With DFT-HSE06, we obtain for a (001) film of Mg5TiIr6 (about 13 Å thick ({110} on the underlying cubic axes)) a theoretical band gap of 0.00 eV.

With DFT-PBEsol, we obtain for substitutional Ti on the Sc site in ScMnRh2 [P4/mmm] (substituted fraction x = 1/8) a substitution energy of 0.15 eV.

With DFT-PBEsol, we obtain for a film with its surfaces parallel to the (001) planes of SrMg2Ag (about 13 Å thick, with lithium in place of the outermost magnesium) (remark: doubtful) a density of states within about 0.2 eV of the Fermi level of 0.640 states/eV per atom.

Calculations on TaCuGe [Pnma] with PET-OMAD-S (machine-learned potential) yield a shear modulus (Hill average) of 63.86 GPa, a Young's modulus (Hill average) of 169.9 GPa, a Poisson's ratio (Hill average) of 0.330, a longitudinal speed of sound in a polycrystal of 4.546 km/s, a transverse speed of sound in a polycrystal of 2.288 km/s and an elastic Debye temperature of 314.1 K.

Calculations on the Mg8La (110) surface [I4/mmm] (13.6-Å-thick slab) with DFT (LDA) yield a work function of 3.52 eV.

Calculations on the Co2CuAl3 (101) surface [P4/mmm] (5.4-Å-thick slab) with DFT-PBEsol yield a mean distance to the nearest neighbour of 2.408 Å, a distance between the film's outermost nuclei of 4.519 Å and a shortest distance between two atoms of 2.348 Å.

Calculations on Zr3Ga3Al [C2/m] with r2SCAN+D3(BJ)-ATM (remark: doubtful: it includes the strain energy of another functional's geometry) yield a formation energy of -0.70 eV/atom.

In experiments on CaIrO3 (Cmcm), the volume is 11.31 Å³/atom (205 K, diffraction). Calculations on CaIrO3 [Pnma] with DFT-PBEsol yield a volume of 11.2 Å³/atom.

With DFT-PBEsol, we obtain for a neutral Rh antisite on the vanadium site in VRh2Pt [Ama2] (32-atom supercell, elemental reference states) a formation energy of 2.13 eV.

With PET-OMAD-S (machine-learned potential), we obtain for Au5Cu2 [C2/c] a volume of 15.5 Å³/atom.

With DFT (LDA), we obtain for the ordered CdSe0.5Te0.5 (110) surface [Pmn21] (8.0-Å-thick slab) (remark: doubtful: it includes the strain energy of another functional's geometry) a surface energy of 0.61 J/m2.

Calculations on substitutional Sb on the Se site in P2Se [P21/m] (substituted fraction x = 1/8) with DFT (LDA) (remark: doubtful: it includes the strain energy of another functional's geometry) yield a substitution energy of 0.65 eV.

Calculations on a neutral Cu vacancy (site 1 of 2) in InCu3O2 [Ibam] (36-atom cell, from the pure elements) with DFT-r2SCAN yield a formation energy of -0.01 eV.

Calculations on the HfSn2SiO8 (010) surface [Immm] (9.8-Å-thick slab) with HSE03 (remark: doubtful: it includes the strain energy of another functional's geometry) yield a surface energy of 1.02 J/m2.

Calculations on Pt5Ag6 [Cm] with DFT-r2SCAN yield a lattice constant a of 14.67 Å, a lattice constant b of 2.796 Å and a lattice constant c of 8.697 Å.

Calculations on the ordered CsCuS0.5Se0.5 (010) surface [Amm2] (10.7-Å-thick slab) with vdW-DF3-opt1 (remark: doubtful: it includes the strain energy of another functional's geometry) yield a surface energy of 0.31 J/m2.

With optB88-vdW, we obtain for a neutral C interstitial defect in SrZnBi2 [I4/mmm] (supercell of 32 atoms) a density of states within about 0.4 eV of the Fermi level of 0.290 states/eV per atom.

Calculations on substitutional Br on the Cl site in matlockite-type GdOCl (substituted fraction x = 1/8) with DFT-PBEsol yield a net spin moment of the cell of 56 μB and a largest spin moment on one atom of 6.855 μB.

With DFT-r2SCAN, we obtain for TaNbMoCr [F-43m] a lattice constant a of 6.312 Å.

With DFT (LDA), we obtain for substitutional Se on the Cl site in SnClI [Pnma] (substituted fraction x = 1/8) a theoretical widest gap near the Fermi level of 1.865 eV and a theoretical gap between filled and empty levels of 0.000 eV.

Calculations on BaMg2S3 [Immm] with DFT-PBEsol yield a formation energy of -1.69 eV/atom.

With DFT-PBEsol, we obtain for ordered Hf0.25Ti0.75Au [Fmm2] an energy of mixing from TiAu and HfAu in the Pmma structure of 3.039 meV/atom, a Poisson's ratio (Hill average) of 0.345, a longitudinal speed of sound in a polycrystal of 3.954 km/s, a transverse speed of sound in a polycrystal of 1.921 km/s and an elastic Debye temperature of 249.9 K.

Calculations on Tl substituting for Ga in BaCaZn2Ga2 [P-3m1] (1 in 8) with DFT-PBEsol yield a density of states within about 0.4 eV of the Fermi level of 0.518 states/eV per atom.

With vdW-DF3-opt2, we obtain for ordered Ta1.5Nb1.5Pt [R32] (remark: doubtful: it includes the strain energy of another functional's geometry) a formation energy of -0.41 eV/atom.